Computed values

- Mn2FePt4Ga (I4/mmm): r²SCAN maximum local magnetic moment 4.04 Bohr magnetons, saturation magnetization 0.00 T, magnitude of the spin polarization at the Fermi level 0.0 %, energy change from FM to the most stable non-FM ordering -148 meV per magnetic atom
- EuIrSi3 (I4mm): r²SCAN maximum local magnetic moment 6.66 Bohr magnetons, saturation magnetization 0.00 T, magnitude of the spin polarization at the Fermi level 0.0 %
- Be2MnF6 (I-42m): GGA-PBE maximum local magnetic moment 4.03 Bohr magnetons, saturation magnetization 0.00 T, energy change from FM to the most stable non-FM ordering -1 meV per magnetic atom
- Mn2Co4SnSb (P4/mmm): r²SCAN maximum local magnetic moment 3.49 Bohr magnetons, saturation magnetization 1.22 T, magnitude of the spin polarization at the Fermi level 81 %, energy change from FM to the most stable non-FM ordering 108 meV per magnetic atom [experiment: Co2MnSn0.5Sb0.5 (alloy, Fm-3m): saturation moment per atom = 1.315 μB (5 K, SQUID)]
- cubic CsMnF3 (Pm-3m): r2SCAN+U maximum local magnetic moment 4.31 Bohr magnetons, saturation magnetization 0.00 T, energy change from FM to the most stable non-FM ordering -22 meV per magnetic atom [experiment: ordered moment = 4.77 μB (for Mn, 10 K, neutron powder diffraction)]
- Np2Mo3Si4 (P21/c): r²SCAN maximum local magnetic moment 3.39 Bohr magnetons, saturation magnetization 0.52 T, magnitude of the spin polarization at the Fermi level 5 %, energy change from FM to the most stable non-FM ordering 16 meV per magnetic atom
- ThMn2B2 (Fddd): r²SCAN maximum local magnetic moment 2.25 Bohr magnetons, saturation magnetization 0.00 T, magnitude of the spin polarization at the Fermi level 0.0 %, energy change from FM to the most stable non-FM ordering -35.6 meV per magnetic atom
- Hf2TiCo4Sn (I4/mmm): r²SCAN maximum local magnetic moment 1.36 Bohr magnetons, saturation magnetization 0.39 T, magnitude of the spin polarization at the Fermi level 100 %, energy change from FM to the most stable non-FM ordering 23 meV per magnetic atom